DFT results

Crystal  Space group  System  measured  Theory  Remark  Atomic volume [Å3/atom]
triclinic AuGaClBr3  P1  -  -  DFT-r2SCAN  -  34.0
Mo2WVSe5Te3  Pm  at 6 GPa  -  r²SCAN+D3(BJ)  -  20.1
tetragonal UOsGa5  P4/mmm  (100)-plane biaxial strain: +1%  -  DFT-PBEsol  -  17.9
rhombohedral MnCr2SiSe6  R3  (0001)-plane biaxial strain: +1%  -  DFT-r2SCAN  -  20.8
NaIF  I4/mmm  -  -  DFT-PBEsol  -  23.6
rhombohedral Zn4CdS3Se2  R3m  -  -  DFT-r2SCAN  -  18.0
orthorhombic Bi2Se3  Pnma  -  volume = 28.11 Å³/atom (diffraction)  GFN1-xTB (tight binding)  doubtful: it relaxed to a cell whose proportions differ from the given one's by over 8%  25.2
YFe2S6  P-31m  -  -  DFT-PBEsol  -  17.3
trigonal TiW2CrN4  P3m1  P3m1 ordering, 4% unlike pairs  -  DFT-r2SCAN  -  9.9
tetragonal Zr4VC4  I4/m  -  -  PET-OMat-S (machine-learned potential)  -  13.6
HfSn2PtSe8  P3m1  -  -  rev-vdW-DF2  -  24.7
orthorhombic C2H6Cl5SeTa  Cmc21  -  -  rVV10  -  17.0
rhombohedral Li6MoO6  R-3  -  -  DFT-PBEsol  -  9.2
fcc argon  -  -  -  r²SCAN+D4  -  37.6
orthorhombic dicobalt nitride  Pnnm  -  volume = 9.52 Å³/atom (diffraction)  DFT (LDA)  -  8.6
rhombohedral Ta2Cr3Cu  R-3m  -  -  DFT-r2SCAN  -  13.5
rhombohedral SbNiCl6  R-3  3 GPa  -  DFT-r2SCAN  -  21.5
tetragonal TaCo3Si5  I-4m2  -  -  r²SCAN+rVV10  -  13.3
orthorhombic magnesium silicide  Pnma  +0.8% strain applied along the [001] axis  unstrained Mg2Si (Fm-3m): volume = 21.22 Å³/atom (diffraction)  BEEF-vdW  -  19.8
FeRh2Ga  P4/mmm  -  -  DFT-PBEsol  -  13.2
triclinic C12H16NiO2S8  P-1  -  volume = 12.35 Å³/atom (150 K, diffraction)  PET-MAD-S 1.6+D3(BJ) (machine-learned potential)  -  12.0
cubic Mo4GaTe4Se4  F-43m  -  volume = 23.03 Å³/atom (diffraction)  MS1  -  23.5
TaC  F-43m  -  TaC (Fm-3m): volume = 11.04 Å³/atom (diffraction)  mBEEF  -  13.7
cubic Ag2HfSO6  Fm-3m  10 GPa  -  DFT-PBEsol  -  10.0
CaCdSn  P63/mmc  -  -  DFT-HSE06  -  27.3
orthorhombic Y4PbPTe2  Imma  -  -  DFT-PBEsol  -  27.2
infinite-layer SrCuO2  -  4 GPa  -  optB88-vdW  -  13.0
monoclinic Ag3Cu5  P2/m  -  -  EAM (force field)  -  14.3
monoclinic C18H8N4O2  C2/m  1 GPa  C18H8N4O2 (C2/m) at ambient pressure: volume = 10.04 Å³/atom (296 K, diffraction)  r²SCAN+D3(BJ)  -  9.1
rhombohedral Sr2Rh3Pt  R-3m  2.5 GPa  -  DFT-r2SCAN  -  18.8
tetragonal SmScSi  I4/mmm  (100)-plane biaxial strain: +1.2%  unstrained SmScSi (I4/mmm): volume = 23.48 Å³/atom (diffraction)  SevenNet-l3i5 (machine-learned potential)  -  24.0
MoSn3Se8  P3m1  -  -  rev-vdW-DF2  -  24.9